DFT-r2SCAN run on Mg₃LaRh₈ [Cm, #8], neutral missing Rh atom (V_Rh) (site 2 of 4), periodic cell with 36 atoms finished: maximum host-atom displacement Δr_max = 0.178 Å
DFT-PBEsol run on rhombohedral BaBiO₃ [R-3, #148] (remark: doubtful: the gap is so narrow that the bands may be crossed or inverted) finished: calculated band-gap energy = 0.11 eV
PET-MAD-S 1.6 (machine-learned potential) run on Pb₃Sn₂S₃TeSe [Cm, #8] finished: S-wave velocity of the polycrystalline material = 1.552 km/s, ΘD (elastic) = 169.1 K
DFT-PBEsol run on L12 TiAl3 [Pm-3m] finished: heat of formation = -0.38 eV/atom; vs expt.: TiAl3 (DO22, I4/mmm): formation enthalpy -146.4 kJ/mol (298 K)
rev-vdW-DF2 run on HfZr₂NbS₈ [C2/m, #12], nanosheet, 2-layer-thick film finished: cleavage energy Ecl = 0.37 J m-2
WC run on Co3Al [P-6m2], (11-20) surface, 7.7 Å film (remark: doubtful: it includes the strain energy of another functional's geometry) finished: surface energy σ = 2.67 J m-2
r2SCAN+rVV10 run on GaSe [P-6m2, #187], Ti replacing Ga (Ti_Ga) (site 1 of 2), 1 out of 16 finished: calculated maximum bandgap in the neighbourhood of the Fermi energy = 0.414 eV; vs expt.: undoped GaSe (hexagonal layered, P-6m2): band gap 2.01 eV (300 K, photoluminescence)
DFT-PBEsol run on HfNiGe₂ (100) [Pmn2₁, #31], 7.8 Å thin film finished: work function Φ = 4.25 eV